1. KLi2SbSe3S [#8]: r²SCAN volume 26.7 Å³/atom
2. Rb5AgO2Te [P4/mmm]: SevenNet-l3i5 (machine-learned potential) volume 35.0 Å³/atom
3. BaCa2O3 [Immm]: MACE-MPA-0 (machine-learned potential) volume 17.5 Å³/atom
4. BaSi2 [P4332]: HSE volume 25.3 Å³/atom; vs experimental value: BaSi2 (P-3m1): volume = 25.20 Å³/atom (diffraction)
5. BeInAlSe4 [#82]: r2SCAN+rVV10 volume 23.8 Å³/atom
6. ScBiS3 [#161], -1.6% uniaxial strain along [1-100]: r²SCAN volume 23.9 Å³/atom
7. ScMnGe [#189]: GGA-PBEsol volume 15.7 Å³/atom
8. Ti2VSi2 [#127]: HSE volume 14.2 Å³/atom
9. Ga5As4Sb [R3m]: PET-OMAD-S (machine-learned potential) volume 23.8 Å³/atom
10. Ca2FeO3 [#164]: r2SCAN+rVV10 volume 12.1 Å³/atom
11. Y2ZnGe3 [#187]: r2SCAN+SOC volume 20.5 Å³/atom
12. ordered Sn0.5Ge3.5C [#119], +2% biaxial strain in the (100) plane: vdW-DF-cx volume 19.9 Å³/atom
13. fluorite-type SrCl2: LDA volume 26.4 Å³/atom; vs experimental value: volume = 28.30 Å³/atom (diffraction)
14. CaNiC [#131]: GGA-PBEsol volume 15.4 Å³/atom
15. AgSi2P3 [#44]: PET-OMat-S+D3(BJ) (machine-learned potential) volume 19.0 Å³/atom
16. Sc3LiAl2 [#123]: vdW-DF3-opt1 volume 19.4 Å³/atom